Compound	Space group	Functional	Quasiparticle band gap from QSGW including vertex corrections [eV]	Vertex-corrected QSGW direct band gap [eV]	experiment
alpha-LiMgP	-	QSGW with the vertex	2.76	3.74	optical gap 2.43 eV (taken as a direct gap, at an unstated temperature)
Sr₂Sn	Fm3̄m	QSGW with the vertex	1.23	1.23	-
KH₄BO₄	I4̄	QSGW with the vertex	10.07	10.37	-
Cs₂NaInH₆	R3̄m	QSGW with the vertex	3.90	4.08	-
CaBe₂N₂	I4/mcm	QSGW with the vertex	4.84	4.97	-
MgTiN₂	R3̄m	QSGW with the vertex	1.49	2.58	-
Rb2Pb2O3	R32	QSGW with the vertex	3.42	3.45	-
CaZn₂P₂	P3̄m1	QSGW with the vertex	1.82	2.20	-
LiMg₂AlF₈	Cmm2	QSGW with the vertex	14.28	14.28	-
indium(I) bromide	Cmcm	QSGW with the vertex	1.99	2.42	band gap 2.13 eV (single crystal, 2 K, wavelength-modulated absorption), smallest direct gap 2.33 eV (2 K, polarised reflection)